{"formula": "SrNd₂Os₃Si₉", "sg": "Fmm2", "xc": "r²SCAN", "incompressibility [GPa]": 117}
{"formula": "SmBN₂", "sg": "R-3c", "measured": "density 6.65 g/cm³ (rhombohedral, X-ray density, XRD)", "xc": "r²SCAN", "ρ [g/cc]": 6.64, "E_hull (compound itself excluded from the hull) [meV/atom]": -31}
{"formula": "Ba₃ThB₂₄", "sg": "Im-3m", "xc": "r²SCAN", "ρ [g/cc]": 5.01, "E_hull (compound itself excluded from the hull) [meV/atom]": 2, "energy of cohesion [eV per atom]": 6.25, "density of states at the Fermi level [per eV per atom]": 0.08}
{"formula": "Ti₅Ga₂ (107)", "sg": "Imma", "xc": "PBEsol", "workfunction [eV]": 4.3}
{"formula": "Pt4AlGe3", "sg": "Pm", "xc": "r²SCAN", "E_f [eV per atom]": -0.6}
{"formula": "CsAcTa₂O₇", "sg": "P4/mmm", "xc": "r²SCAN", "ρ [g/cc]": 7.84, "E_hull (compound itself excluded from the hull) [meV/atom]": -6, "energy of cohesion [eV per atom]": 6.87}
{"formula": "inverse trirutile Cr2WO6", "sg": "P42/mnm", "xc": "r²SCAN+U", "calculated smallest direct gap [eV]": 2.01, "calculated band gap with SOC [eV]": 1.76}
{"formula": "MnCo₂B", "sg": "Pnma", "xc": "r²SCAN", "incompressibility [GPa]": 218}
{"formula": "PtSc₂₄Te₁₂S₂₃", "sg": "Pmm2", "xc": "HSEsol", "calculated band gap with SOC [eV]": 1.42, "ρ [g/cc]": 4.06, "E_hull (compound itself excluded from the hull) [meV/atom]": 52}
{"formula": "V3O5", "sg": "P-1", "measured": "V3O5 (C2/c): volume 10.17 Å³/atom (diffraction)", "xc": "r²SCAN+U", "average volume per atom [Å³/atom]": 10}
{"formula": "WTeSe", "sg": "P6₃mc", "xc": "G0W0 with spin-orbit coupling", "calculated band gap [eV]": 1.1}
{"formula": "SiB₃₁P₃₂H", "sg": "R3m", "case": "NM calculation", "xc": "r²SCAN+rVV10", "average volume per atom [Å³/atom]": 12}